PBE0@PBE run on hexagonal Li3Sb (P63/mmc) finished: computed minimum direct band gap = 3.118 eV [expt.: Li3Sb (Fm-3m): smallest direct gap 3.1 eV (film, optical)]
r²SCAN run on RuSb (Pnma), +1.6% biaxial strain in the (010) plane finished: cell volume per atom = 18.6 A^3/atom [expt.: unstrained RuSb (Pnma): volume 18.15 Å³/atom (diffraction)]